{"compound": "Cs2CuSbCl6", "space_group": "Fm-3m", "method": "r2SCAN+rVV10", "volume [Å³ per atom]": 27.4}
{"compound": "Na₂SrP₄O₁₂", "space_group": "C2, No. 5", "method": "HSE06", "calculated band gap [eV]": 7.09}
{"compound": "cubic Ca₂Sn", "method": "PBE", "volume [Å³ per atom]": 36.1}
{"compound": "MnCoP", "space_group": "Pnma", "method": "r2SCAN", "largest atomic moment [μB]": 3.14, "size of the spin polarisation at Fermi level [%]": 48}
{"compound": "Ba2DySbO6", "space_group": "Fm-3m", "method": "HSE06", "remark": "4f levels left out", "calculated band gap [eV]": 5.87, "measured": "band gap = 4.52 eV (UV-Vis reflectance)"}
{"compound": "ordered Na₀.₅Li₀.₅BO₂", "space_group": "P2₁/c, No. 14", "method": "r2SCAN+rVV10", "net magnetic moment [μB per atom]": 0.00}
{"compound": "MgHfPt₂", "space_group": "Fm3̄m, No. 225", "method": "r2SCAN", "net magnetic moment [μB per atom]": 0.00}
{"compound": "Ba₂Fe₃O₆Te", "space_group": "Fmm2, No. 42", "method": "r2SCAN", "calculated least direct gap [eV]": 1.78}